First-principles data

Task: estimate the DFT-LDA result for a (100)-oriented ThCr2Si2-type BaPd2As2 surface in I4/mmm (slab thickness = 4.5 Å).
Answer: WF 3.39 eV

Task: estimate the PBE+rVV10L result for a neutral As vacancy (site 2 of 5) in In2Al4NAs5 in P3m1 (36-atom cell) (remark: doubtful).
Answer: total magnetization of the cell 0.125 Bohr magnetons and maximum site-projected spin moment 0.008 Bohr magnetons

Task: estimate the DFT (PBEsol) result for CoNiB in Fmmm.
Answer: net spin moment 0.18 μB/atom

Task: estimate the DFT (PBE) result for the (11-20) surface of K2NaCl3 in P-3m1 (8.6 Å film).
Answer: calculated smallest direct gap 4.360 eV

Task: estimate the DFT (PBE) result for SeS in P4/mmm.
Answer: electronic density of states near the Fermi level (within about 0.4 eV) 0.526 states/eV per atom and mixing enthalpy (reference states: S and Se, both in space group Cmmm) 5.474 meV/atom

Task: estimate the DFT-LDA result for Bi3SbSe2Te4 in Cm (remark: doubtful: it includes the strain energy of another functional's geometry).
Answer: ΔHf -0.22 eV atom⁻¹

Q: What does DFT (PBE) give for a (001)-oriented Ru2Al3 surface in I4/mmm (slab thickness = 21.5 Å)?
A: The mean distance to the closest neighbouring atom is 2.549 Å, the vertical distance between the film's topmost and bottommost nuclei is 19.80 Å and the smallest interatomic separation is 2.489 Å.

Task: estimate the PET-OMAD-S (machine-learned potential) result for HgZnSe2 in P63mc.
Answer: bulk modulus K 55 GPa

Q: What does HSE06@PBE give for a (010)-oriented GaAlAs2 surface in Cm (slab thickness = 10.0 Å)?
A: The calculated smallest direct gap is 2.283 eV.

Task: estimate the DFT (r2SCAN) result for a nanosheet of Hf4Te7S.
Answer: mean distance to the closest neighbouring atom 2.768 Å, thickness d from the bottommost to the topmost atom 3.529 Å, unit-cell edge length a 7.906 Å, average distance between S and its 3 nearest neighbours 2.536 Å and average distance between Te and its 3 nearest neighbours 2.890 Å

Q: What does DFT (PBE) give for Fe4HfMnO8 in F-43m (remark: not the ground state)?
A: The cell volume per atom is 11.7 Å^3/atom.

Measurements on PdS2 (Pbca) find a volume of 18.99 Å³/atom (diffraction).
Task: estimate the PET-OMat-S (machine-learned potential) result for pyrite-type PdS2 in Pa-3.
Answer: cell volume per atom 17.6 Å^3/atom

Task: estimate the DFT (r2SCAN) result for the point defect Sb_Sn in VSnS4 in P2/m (substituted fraction x = 1/4) (remark: not the ground state).
Answer: electronic density of states near the Fermi level (within about 0.4 eV) 0.412 states/eV per atom, total magnetization of the cell 0.009 Bohr magnetons and maximum site-projected spin moment 1.175 Bohr magnetons

Experiment gives the (111) surface of Ni (Fm-3m) a work function of 5.22 eV (fcc, single crystal, (111) face, thermionic emission).
Q: What does DFT (PBEsol) give for a (111)-oriented fcc Ni surface (slab thickness = 10.0 Å)?
A: The WF is 5.23 eV.

Task: estimate the SevenNet-0 (machine-learned potential) result for the neutral point defect Se_Te in Zr2S2SeTe in P3m1 (relative to the pure elements, supercell of 24 atoms) (remark: doubtful: it includes the strain energy of another functional's geometry).
Answer: ΔEf -0.61 eV

Task: estimate the DFT-LDA result for the point defect Ga_Ge (site 4 of 6) in Ge6STe5 in P1 (substituted fraction x = 1/12).
Answer: ΔE_sub -0.17 eV

Task: estimate the vdW-DF-cx result for cubic antiperovskite Ba3NAs.
Answer: cell volume per atom 30.8 Å^3/atom

Task: estimate the optB88-vdW result for a (100)-oriented VIr3 surface in I4/mmm (slab thickness = 9.5 Å).
Answer: electronic density of states near the Fermi level (within about 0.2 eV) 1.061 states/eV per atom

Task: estimate the DFT (PBEsol) result for the (10-10) surface of NbMo2 in P-3m1 (10.5 Å film) (remark: doubtful: the cells may differ in a second way, such as a distortion that only some of them made, so their differences needn't come from the stated change).
Answer: WF 4.29 eV

Q: What does DFT (PBE) give for a (11-20)-oriented AlB2P2As surface in P3m1 (slab thickness = 3.5 Å)?
A: The mean distance to the closest neighbouring atom is 1.967 Å, the vertical distance between the film's topmost and bottommost nuclei is 2.621 Å and the smallest interatomic separation is 1.845 Å.

Task: estimate the DFT (PBE) result for the neutral point defect v_Si in GeSi3 in R-3 (32-atom simulation cell).
Answer: mean radial displacement of the defect's first coordination shell (positive outward) -0.402 Å and largest displacement magnitude among host-lattice atoms 1.129 Å

Q: What does PBE+D3 give for a (11-20)-oriented CuPt-ordered InGaSb2 surface in R3m (slab thickness = 4.5 Å) (remark: doubtful: it includes the strain energy of another functional's geometry)?
A: The surface energy σ is 0.44 J m-2.

Task: estimate the DFT (PBEsol) result for Si4Ge3C in P-43m.
Answer: electronic density of states near the Fermi level (within about 0.4 eV) 0.106 states/eV per atom

Q: What does DFT-LDA give for a (11-20)-oriented PbCdSeTe surface in R3m (slab thickness = 8.7 Å)?
A: The ionisation energy is 5.27 eV.